First-principles data

Compound, Space group, Functional, Result, observed
CsOsTeO6, "Imma, no. 74", r2SCAN+rVV10, volume 14.6 Å^3/atom, -
ZnNiMn3O8, "Cm, no. 8", DFT (PBE), volume 10.3 Å^3/atom, -
In2HfWO8, P1, r2SCANh, theoretical smallest direct gap 4.05 eV; mass density 8.41 g/cm3, -
Tl2O, "R-3m, no. 166", hybrid DFT (HSE06), theoretical smallest direct gap 1.28 eV, -
C2H8B6O9, P3121, r2SCAN+rVV10, magnetization M 0.00 μB/atom, -
WOsB2, "Pmc21, no. 26", DFT (r2SCAN), theoretical band gap E_g 0.00 eV, -
LiBiO2, "C2/c, no. 15", hybrid DFT (HSE06), volume 19.0 Å^3/atom, LiBiO2 (Ibam): volume 14.51 Å³/atom (diffraction)
InSiI5, "P-1, no. 2", r2SCAN+rVV10, heat of formation -0.43 eV per atom, -
CuBr, "Cmme, no. 67", HSE06+D3, heat of formation -0.28 eV per atom, "CuBr (sphalerite, F-43m): formation enthalpy -25.1 kcal/mol (298 K)"
Mo2ZnN, "P-3m1, no. 164", DFT (r2SCAN), heat of formation -0.24 eV per atom, -
TiTaTeI7, "P2, no. 3", r2SCAN+D4, volume 37.3 Å^3/atom, -
K3Fe2F8, "I4/mmm, no. 139", DFT (r2SCAN), maximum atomic magnetic moment μ_max 3.66 μ_B; saturation magnetization 0.00 T; energetic preference for ferromagnetism over the lowest-lying alternative ordering -1 meV per magnetic atom, -